{"formula": "CsAlTe2", "sg": "I4/mcm", "case": "(101) surface, 13.9 Å film", "xc": "PBEsol", "electron affinity [eV]": 2.51}
{"formula": "FeGaGe", "sg": "Fddd", "case": "Al on the Ge site (Al_Ge), on 1 of 12 sublattice sites", "xc": "MACE-MPA-0 (machine-learned potential)", "substitution energy [eV]": -0.50}
{"formula": "Ir₅Co", "sg": "P-62m", "xc": "PBEsol", "remark": "not the ground state; without LO-TO splitting", "highest zone-center phonon frequency [cm⁻¹]": 220}
{"formula": "Cu2TeSe3", "sg": "Cc", "xc": "TM", "remark": "doubtful: it includes the strain energy of another functional's geometry", "formation energy [eV per atom]": 0.03}
{"formula": "FePdNi", "sg": "I4mm", "case": "neutral Ni on the Fe site (Ni_Fe), 27-atom supercell", "xc": "PBEsol", "density of states within about 0.4 eV of the Fermi level [states/eV per atom]": 0.882, "spin polarisation near the Fermi level [%]": -50.48, "net spin moment of the cell [μB]": 31.82, "largest spin moment on one atom [μB]": 2.880}
{"formula": "Au₂Sn₃(10-11) surface", "sg": "R-3c", "case": "11.7-Å-thick slab", "xc": "HSE06", "remark": "doubtful: it includes the strain energy of another functional's geometry", "surface energy [J/m²]": 0.44}
{"formula": "Rb₂Po₃", "sg": "Cc", "case": "neutral missing Po atom (V_Po) (site 1 of 3), 30-atom host supercell, Rb-rich regime", "xc": "HSE06", "remark": "doubtful: it includes the strain energy of another functional's geometry", "formation energy [eV]": -0.29}
{"formula": "Mo₃Al₂C", "sg": "P4₁32", "xc": "r2SCAN+SOC", "calculated band gap [eV]": 0.00, "experiment": "band gap = 0 eV (a metal, no gap)"}
{"formula": "InGa2N2As", "sg": "Imm2", "case": "(010) surface, 7.3 Å film", "xc": "r2SCAN+rVV10", "work function [eV]": 3.77}
{"formula": "SrWGaO₅", "sg": "C2/c", "xc": "HISS", "density of states within about 0.4 eV of the Fermi level [states/eV per atom]": 0.194}
{"formula": "scandium digermanide (ScGe₂)", "sg": "C2/c", "case": "Hf on the Sc site (Hf_Sc), on 1 of 10 sublattice sites", "xc": "HSE06", "density of states within about 0.4 eV of the Fermi level [states/eV per atom]": 0.303}
{"formula": "WSi₂C₃(010) surface", "sg": "Imm2", "case": "19.1-Å-thick slab", "xc": "HSE06", "density of states within about 0.2 eV of the Fermi level [states/eV per atom]": 0.179}